Calculated properties

rock-salt hafnium monoboride by DFT-PBE (remark: without LO-TO splitting) -> highest zone-center phonon frequency 456 cm⁻¹
CdSrO₂ in P4/mmm, cell parameters taken from CaCdO₂ by rVV10 -> computed smallest direct gap 0.577 eV
Ti$_{2}$N$_{2}$O in Cmc2$_{1}$, orthorhombic, -4.5% [100] uniaxial strain by DFT-PBE -> lattice constant a 9.639 Å, lattice constant b 6.200 Å, lattice constant c 5.545 Å, density 2.801 g/cm³, mean distance to the nearest neighbour 1.847 Å, shortest distance from N to its first shell of neighbours 1.909 Å
nickel monosilicide in F$\bar{4}$3m, cubic by DFT (LDA) -> volume 16.1 Å³ per atom [experiment: NiSi (Pnma): volume 12.10 Å³/atom (diffraction)]
Sn$_{2}$TiZrS$_{8}$ in P2/m, monoclinic by DFT (LDA) -> density of states within about 0.4 eV of the Fermi level 0.199 states/eV per atom
Al$_{2}$ScLuO$_{6}$ in P2$_{1}$/c, monoclinic by DFT-PBEsol -> hole mass (harmonic mean over directions) 1.051 m_e
CdMgH$_{3}$F in Amm2, orthorhombic, in the unit cell of MgHgH$_{3}$F by DFT-PBE -> computed smallest direct gap 2.250 eV
isoferroplatinum (Pt$_{3}$Fe) by DFT-r2SCAN (remark: not the ground state) -> density of states within about 0.2 eV of the Fermi level 0.698 states/eV per atom, mean Fermi velocity 4.387 10⁵ m/s, spin polarisation near the Fermi level -23.44 %, largest spin moment on one atom 3.441 μB [experiment: ordered moment 3.3 μB (Cu3Au type, for Fe, 0 K, saturation moment)]
Nb$_{6}$TaN$_{7}$ in R$\bar{3}$m, rhombohedral by r²SCAN+SOC -> density of states within about 0.4 eV of the Fermi level 0.472 states/eV per atom
SnGe$_{5}$Se$_{6}$ in Pm, monoclinic, -0.5% biaxial strain parallel to (001) by DFT-PBEsol -> longest distance from Se to its first shell of neighbours 3.072 Å, strain normal to the (001) plane 0.055 %
Ti$_{4}$HCl in P2/m, monoclinic by PET-OMat-S (machine-learned potential) -> formation energy -0.30 eV per atom
CdZn3S2Te2 in P-4m2 by HSE06@PBE -> computed band gap 1.58 eV
Fe3Pt3PdNi5 in Pm, +1.5% uniaxial strain along [100] by DFT-r2SCAN -> net magnetic moment 1.28 μB per atom
MoSSe in P$\bar{3}$m1, trigonal, [0001] axis strained by +4.5%, remaining dimensions unchanged by GW (G₀W₀@LDA) (remark: doubtful) -> computed band gap 0.50 eV [experiment: MoSSe (Janus 1H monolayer, P3m1): optical gap 1.75 eV (monolayer, 77 K, photoluminescence)]
InAl$_{5}$N$_{6}$ in P31m, trigonal, -3% biaxial strain parallel to (0001) by PBEsol+D3(BJ) -> volume 10.5 Å³ per atom
VOTe in Pmn2$_{1}$, orthorhombic, in the unit cell of TaOTe by DFT-r2SCAN -> net magnetic moment 0.41 μB per atom